Ba2AsI (space group R-3m) | HSE06 | ΔEf: -1.68 eV per atom
Ti5CuIn3 (space group P63/mcm) | PBE | largest site-resolved magnetic moment: 0.39 Bohr magnetons | magnetization: 0.09 T | modulus of the electron spin polarization P(EF): 2 % | ferromagnetic stabilization energy relative to the lowest competing magnetic order: 0.1 meV per magnetic atom
MnPb4Te5 (space group #164) | r2SCAN | atomic volume: 32.9 Å3/atom
Ni3Li3OF7 (space group #160) | r2SCAN+U | net magnetization: 0.00 μB/atom
NiLuP (space group #216) | r2SCAN | calculated Eg: 0.64 eV
red zinc diphosphide | HSE06 | calculated smallest valence-to-conduction band separation at the same k-point: 2.30 eV | density ρ: 3.53 g cm⁻³ | decomposition energy (negative if stable): -116 meV atom⁻¹ [measured: smallest direct gap 2.46 eV (optical spectra), density 3.51 g/cm³ (tetragonal)]
lithium aluminum disulfide (space group #33) | r2SCAN | modulus of rigidity: 25 GPa | E: 63 GPa
NbCsF3 (space group #221) | HSE06 | calculated smallest valence-to-conduction band separation at the same k-point: 2.91 eV
MgBa2P2 (space group #36) | HSE06 | calculated Eg: 1.58 eV
thallium tantalum selenide (space group #217) | HSE06 | calculated smallest valence-to-conduction band separation at the same k-point: 2.78 eV
ZnZrN2 (space group P21/c) | PBE | atomic volume: 12.7 Å3/atom
AuKCs2F6 (space group #83) | r2SCAN+rVV10 | net magnetization: 0.00 μB/atom